Computed values

NiSe2 (nickel diselenide) (Pa-3), biaxially strained by +3% in the (111) plane by GGA-PBE → density of states within about 0.4 eV of the Fermi level 0.638 states/eV per atom
Y3Sc2InP6 (P3m1) by HSE06 → calculated band gap 0.0 eV
ordered InSb0.75P0.25 (P-43m) by GGA-PBE → density 5.257 g/cm³, mean distance to the nearest neighbour 2.727 Å, lattice constant a 6.465 Å, mean distance from the Sb site to its 4 nearest neighbours 2.852 Å
AgCuGa2Se4 (I-4), under 1.5 GPa pressure by HSE06 → calculated band gap 1.3 eV
BaEu2WO6 (R-3) by PBE+U → lattice constant a 6.273 Å, lattice constant c 14.61 Å
PdGeO2 (R-3m), biaxially strained by +2.4% in the (0001) plane by GGA-PBEsol → lattice constant a 3.050 Å, lattice constant c 18.45 Å, density 7.071 g/cm³, mean distance to the nearest neighbour 2.038 Å, shortest distance from Ge to its first shell of neighbours 2.028 Å, longest distance from Ge to its first shell of neighbours 2.028 Å
ordered Ge0.5Sn0.5O2 (Cmmm), +3% [010] uniaxial strain by GGA-PBEsol → longest distance from Sn to its first shell of neighbours 2.150 Å, mean transverse strain -0.219 %
ordered Hf0.5Ti0.5Cl4 (P2) by r²SCAN (remark: doubtful) → mean electron effective mass 5.23 electron masses
Li4V3SbO8 (C2/m) by r²SCAN → largest spin moment on one atom 1.950 μB
In2Ga2AlSb5 (Imm2), biaxially strained by -3% in the (001) plane by SevenNet-l3i5 (machine-learned potential) → energy relative to the unstrained cell 9.322 meV/atom, mean in-plane stress, positive in tension -1.552 GPa
Sn2GeSiO8 (P2/m) by r²SCAN+D3(BJ) → hole mass (harmonic mean over directions) 1.401 m_e, shear modulus (Hill average) 129.0 GPa, Young's modulus (Hill average) 329.9 GPa, Poisson's ratio (Hill average) 0.279, longitudinal speed of sound in a polycrystal 8.150 km/s
Li2H2OSe (Pm) by LDA (remark: doubtful) → hole mass (harmonic mean over directions) 0.556 m_e
Ni3As (P6_3/mmc) by AM05 (remark: doubtful: it includes the strain energy of another functional's geometry) → formation energy -0.2 eV per atom
YSc2N3 (P4/mmm) by GGA-PBEsol → volume 12 Å³ per atom
La2PbSnS6 (P2_1/c), -3.6% [100] uniaxial strain, lateral dimensions fixed by GGA-PBEsol → mean distance to the nearest neighbour 2.641 Å, shortest distance from Sn to its first shell of neighbours 2.472 Å, longest distance from Sn to its first shell of neighbours 2.749 Å
ordered W0.75Mo0.25Se2 (Pmm2), +3% [010] uniaxial strain by PBE+D3(BJ) → calculated smallest direct gap 1.088 eV
LaLuTaNbO8 (P2), (010)-plane biaxial strain: +2%, cell clamped out of plane by r²SCAN → hole mass (harmonic mean over directions) 2.143 m_e, energy relative to the unstrained cell 11.94 meV/atom, mean in-plane stress, positive in tension 7.658 GPa
RuCoPtSi6 (P3m1) by GGA-PBE → density of states within about 0.2 eV of the Fermi level 0.354 states/eV per atom
Mn5O8 (C2/m) by r²SCAN (remark: doubtful: it includes the strain energy of another functional's geometry) → formation energy -2.1 eV per atom
Li2ZnTiH8 (P-1) by PBE0 → calculated band gap 3.1 eV
Ta2CGe (R-3m) by GGA-PBEsol (remark: doubtful) → lattice constant c 19.85 Å
SnSi4Ge5 (I-4) by optB86b-vdW (remark: doubtful: it includes the strain energy of another functional's geometry) → formation energy 0.1 eV per atom
In5GaN6 (P31m) by HSEsol → calculated smallest direct gap 0.908 eV
Ni8In3Bi (P-6m2), at 1.5 GPa by r²SCAN → density of states within about 0.4 eV of the Fermi level 0.697 states/eV per atom
SiO2 (silica) (Cc) by GGA-PBE → volume 16 Å³ per atom [measured: volume = 14.65 Å³/atom (diffraction)]
ZrGeO4 (Cmmm) by GGA-PBEsol → formation energy -2.5 eV per atom
ScGaO3 (R-3) by HSE06 → calculated smallest direct gap 6.466 eV
ordered Mg0.5Zn0.5Cl2 (C2/m), (100)-plane biaxial strain: +1.6%, cell clamped out of plane by MACE-MPA-0+D3(BJ) (machine-learned potential) (remark: without LO-TO splitting) → highest zone-center phonon frequency 293 cm⁻¹
CoNiSi4 (P4/mmm), +1% [001] uniaxial strain by GGA-PBE → lowest optical phonon at the zone centre (negative if imaginary) 175.6 cm⁻¹
BaSrTiSnO6 (Pmmm) by r²SCAN (remark: doubtful: it includes the strain energy of another functional's geometry) → formation energy -3.0 eV per atom
Rb2TiF6 (P-3m1) by GGA-PBEsol → volume 16 Å³ per atom
3R-WS2 (R3m) by optB88-vdW → lowest optical phonon at the zone centre (negative if imaginary) 289.1 cm⁻¹